Calculated properties

Experiment gives CuNi2Sn (Fm-3m) a volume of 13.05 Å³/atom (diffraction). L21 CuNi2Sn was studied in PBE, where its V/N equals 13.4 Å³ per atom.
Within SCAN, BeZn3S4 [P3m1] (-2% biaxial strain in the (11-20) plane) is found to have a calculated direct gap Eg,dir of 3.253 eV.